Simulation summary

We ran r²SCAN on SrRuO3 (I4/mcm) and found that its spin-wave stiffness is 453 meV Å² and its exchange stiffness parameter is 6.0 pJ/m. When SrRuO3 (Pnma) is measured, the spin stiffness is 94.2 meV Å² (at 10 K, by inelastic neutron scattering, on coaligned single crystals).